Simulation summary

β-GaS [No. 194], uniaxial [11$\bar{2}$0] strain of +1.5% by r²SCAN+D4 -> calculated band gap 1.93 eV; vs lab value: unstrained GaS (P63/mmc): band gap 2.4 eV (approximate)
Ti$_6$Ge$_2$Ta [No. 189] by DFT-PBEsol -> density of states within about 0.2 eV of the Fermi level 0.909 states/eV per atom, shear modulus (Hill average) 53.98 GPa, Young's modulus (Hill average) 142.1 GPa, elastic constant C11 209.1 GPa, elastic constant C12 100.7 GPa, elastic constant C13 106.1 GPa
C$_7$Cl$_9$N [No. 43] by r²SCAN+D3(BJ) -> density 1.973 g/cm³, mean distance to the nearest neighbour 1.590 Å, lattice constant a 17.12 Å, lattice constant b 18.15 Å, lattice constant c 9.037 Å, mean distance from the Cl site to its first shell of neighbours 1.756 Å
MgLaIrGe$_2$ (magnesium lanthanum iridium germanide) [No. 119], +3.6% uniaxial deformation along [001], cell otherwise fixed by TPSS -> calculated band gap 0.00 eV
Ga$_4$Al$_4$TeSe$_7$ [No. 156], (0001) biaxial strain, ε$_∥$ = +1.5%, ε$_⊥$ = 0 by r²SCAN+D3(BJ) -> mean distance to the nearest neighbour 2.479 Å, shortest distance from Ga to its first shell of neighbours 2.425 Å, longest distance from Ga to its first shell of neighbours 2.602 Å
Pd$_2$AgCu$_3$ intermetallic [No. 139] by BEEF-vdW -> formation energy -0.09 eV/atom
MgZrTe$_2$ (magnesium zirconium telluride) [No. 194] by DFT-HSE06 -> calculated smallest direct gap 0.676 eV
Sc$_2$CI$_2$ [No. 166], input structure in space group R$\bar{3}$m by HSE06+D3 -> calculated band gap 0.71 eV
RhCo$_2$Ni intermetallic [No. 25] by DFT-PBEsol -> lattice constant a 2.551 Å, lattice constant b 4.062 Å, lattice constant c 4.385 Å, density 10.21 g/cm³, mean distance to the nearest neighbour 2.478 Å, shortest distance from Co to its first shell of neighbours 2.458 Å
LaPdPb [P-6m2] by DFT-HSE06 (remark: doubtful: it includes the strain energy of another functional's geometry) -> formation energy -0.93 eV/atom
AgSbTe$_2$ [No. 65] by PET-MAD-S 1.6 (machine-learned potential) -> formation energy -0.03 eV/atom; vs lab value: AgSbTe2 (Fm-3m): formation enthalpy -44.5 kJ/mol (298 K, EMF)
In$_2$GaBP$_4$ [No. 39] by DFT-r2SCAN -> energy relative to the Pmm2 order -35.76 meV/atom
Ti3C [Cmcm] by DFT-r2SCAN -> reflectance at 589 nm 49.91 %, refractive index at 589 nm 3.485, extinction coefficient at 589 nm 2.778, refractive index at 193 nm 1.405, extinction coefficient at 193 nm 2.165
Y2OS2 [P4/nmm], on the lattice of Bi2OS2 by HSE06+D3(BJ) -> calculated smallest direct gap 0.848 eV, shear modulus (Hill average) 20.11 GPa, Young's modulus (Hill average) 55.03 GPa, elastic constant C11 151.3 GPa, elastic constant C12 32.91 GPa, elastic constant C13 34.78 GPa
C6H13ClN2 [Cmc21], at 1 GPa by r²SCAN+D4 -> volume 7.5 Å³/atom; vs lab value: C6H13ClN2 (Cmc21) at ambient pressure: volume 8.63 Å³/atom (295 K, diffraction)
zinc-blende NbN [No. 216], P = 1.5 GPa by WC (remark: doubtful: it includes the strain energy of another functional's geometry) -> enthalpy relative to the P63/mmc structure 317.5 meV/atom
Na$_3$NiO$_2$ (sodium nickel oxide) [No. 136] by PBEsol+DMFT -> largest lasting moment of a d shell in the paramagnet 1.043 μB, largest instantaneous moment of a d shell 1.197 μB
FeTeCl$_7$ [No. 1], P = 4 GPa by HSE06+D3(BJ) -> net magnetic moment 0.56 μB/atom
Fe$_3$As$_2$O$_8$ [No. 2], ε$_{biax}$ = +2% in the (001) plane by DFT-HSE06 -> volume 13.1 Å³/atom
VPt3Zn2 [P4/mmm], +0.8% biaxial strain in the (001) plane by OFR2 -> density of states within about 0.2 eV of the Fermi level 0.541 states/eV per atom
CrRh$_2$Pb intermetallic [No. 139], ε$_{biax}$ = +1% in the (001) plane by DFT-r2SCAN -> lattice constant a 4.208 Å, lattice constant c 7.261 Å, density 12.01 g/cm³, mean distance to the nearest neighbour 2.779 Å, shortest distance from Cr to its first shell of neighbours 2.779 Å, longest distance from Cr to its first shell of neighbours 2.976 Å
CaLaAgS$_2$Se [No. 63] by DFT-r2SCAN (remark: doubtful) -> hole mass (harmonic mean over directions) 1.029 m_e
Cr$_6$IrRh intermetallic [No. 200] by PET-OMat-S (machine-learned potential) -> bulk modulus 227 GPa
C$_8$H$_{10}$N$_2$ [No. 14], P = 2 GPa by TASK -> calculated band gap 6.94 eV